First-principles data

formula & space group & case & method & result & experiment \\
\hline
TbRhH2 & Fm-3m & - & r2SCAN & volume 11.6 Å³/atom & - \\
Cs2GeTeSe2 & C2/m & - & r2SCAN & formation energy -0.98 eV/atom & - \\
Os$_6$B$_7$H & P6$_3$/mmc & - & r2SCAN & formation energy -0.18 eV/atom & - \\
CaCu$_2$P$_2$ & I4/mmm & - & r2SCAN, from the optical spectrum & plasma energy of the free electrons 2.93 eV & - \\
HfBe$_{12}$ & I4/mmm & - & r2SCAN & net magnetic moment 0.00 μB/atom & - \\
Na$_2$W$_2$O$_7$ & Cmc2$_1$ & - & r2SCAN+rVV10 & volume 12.3 Å³/atom & Na2W2O7 (Cmce): volume = 14.36 Å³/atom (diffraction) \\
ThTe$_2$Se & Cmcm & - & r2SCAN+rVV10 & width of the hyperbolic range of photon energy 0.96 eV; chroma C* 5; lightness L* 71; redness a* 0.00; yellowness b* 5; least plasma energy over polarisations 0.45 eV & - \\
CaMgAl & Imma & wavelength: 300, thickness: 10 & PBEsol, from the optical spectrum & plasma energy of the free electrons 5.21 eV & - \\
Cu4TiSe4 & P-43m & - & r2SCAN & calculated band gap 1.42 eV & smallest direct gap = 1.35 eV (cubic, Cu-disordered, powder, UV-Vis spectrophotometry) \\
SrSbSeF & P4/nmm & - & r2SCAN+rVV10 & volume 23.8 Å³/atom & - \\
Yb$_2$GaSi$_2$ & P4/mbm & - & r2SCAN & net magnetic moment 0.00 μB/atom & - \\
rock-salt SnAs & Fm$\bar{3}$m & - & anisotropic Eliashberg theory in r2SCAN & superconducting temperature by anisotropic Eliashberg theory in r2SCAN 1.7 K & superconducting temperature = 3.6 K (roughly, from the resistivity, on a crystal) \\
Li$_4$SrP$_2$ & R$\bar{3}$m & - & a calculation of effective masses (r2SCAN on HSE06's structure, without spin-orbit coupling) & mean hole mass in r2SCAN 0.64 mₑ; density-of-states mass of the electrons 1.28 mₑ; electron mass in the lightest direction 0.34 mₑ; electron mass in the heaviest direction 0.56 mₑ; electrons' distance to the next band at their edge 1.31 eV; density-of-states mass of the holes 1.34 mₑ & - \\
IrSn & P$\bar{6}$2m & - & PBEsol & resistivity at 300 K of a square wire 8 nm wide, with spin-orbit coupling 4.5 μΩ cm & - \\
HgAl$_2$Se$_4$ & Fd$\bar{3}$m & - & r2SCAN+rVV10, with polar phonons by Feynman's polaron & mass of the electrons' large polaron 0.076 mₑ & - \\
TiPd2 & Immm & - & r2SCAN & density 9.51 g/cm³; energy above competing phases -11 meV/atom; cohesive energy 4.94 eV/atom; states at Fermi level 0.46 per eV per atom & - \\
RaAc$_3$ & Pm$\bar{3}$m & - & linear response in PBEsol & electron-phonon coupling λ 1.14 & - \\
Ca$_3$TeBr$_4$ & P$\bar{3}$m1 & - & r2SCAN+D3 & formation energy -2.22 eV/atom & - \\
NiTh$_2$N$_3$ & Immm & - & r2SCAN & volume 14.2 Å³/atom & - \\
Zn2SiSe4 & I-4 & - & HSE06 & calculated least direct gap 2.82 eV & - \\
LiTh3AsO5 & R-3m & - & r2SCAN & volume 15.6 Å³/atom & - \\
NaPb$_2$SbS$_4$ & Cm & - & r2SCAN & density 5.53 g/cm³; energy above competing phases 41 meV/atom; cohesive energy 3.33 eV/atom & - \\
Ba$_3$Ga$_3$TaSi$_2$O$_{14}$ & P321 & - & r2SCAN & largest coupling of a longitudinal thickness vibration 1.4 %; largest longitudinal piezoelectric strain coefficient 5.4 pC/N; largest longitudinal piezoelectric stress coefficient 0.47 C/m²; largest transverse coefficient e31,f of a clamped film 0.67 C/m²; largest longitudinal piezoelectric voltage coefficient 51.1 mV m/N; largest harvesting figure e31,f²/ε 4.4 GPa & - \\
MgPt$_2$Al$_4$ & R$\bar{3}$m & - & r2SCAN & net magnetic moment 0.00 μB/atom & - \\